Computed values

formula	symmetry	functional	remark	result	experiment
InPO4·H2O	P-1	r²SCAN+rVV10	-	V/N 10.1 Å3/atom	volume 10.28 Å³/atom (diffraction)
orthorhombic Ho₂PdO₄(311) slab	#64	r²SCAN+rVV10	4f levels left out	ionization energy 5.40 eV	-